{"formula": "BaCo4B4", "sg": "P42/n", "xc": "r2SCAN", "volume per atom [A^3/atom]": 11.1}
{"formula": "SmRuSi", "sg": "P4/nmm", "xc": "r2SCAN", "volume per atom [A^3/atom]": 20.0, "measured": "volume 19.50 Å³/atom (diffraction)"}
{"formula": "SrAl2(SeO3)4", "sg": "P-1", "xc": "r2SCAN", "volume per atom [A^3/atom]": 13.3}
{"formula": "BaAuIn2Ga", "sg": "Imm2", "xc": "r2SCAN", "volume per atom [A^3/atom]": 26.4}
{"formula": "Pd2Fe2Zr3As4", "sg": "Pm", "xc": "r2SCAN", "volume per atom [A^3/atom]": 17.6}
{"formula": "Ga2Mg4La", "sg": "P4_2/mnm", "xc": "r2SCAN", "volume per atom [A^3/atom]": 22.8}
{"formula": "PuLa2LiS5", "sg": "Cmc2_1", "xc": "r2SCAN", "volume per atom [A^3/atom]": 22.9}
{"formula": "SnCa2O4", "sg": "P4_2/ncm", "xc": "r2SCAN", "volume per atom [A^3/atom]": 13.6, "measured": "SnCa2O4 (Pbam): volume 13.02 Å³/atom (diffraction)"}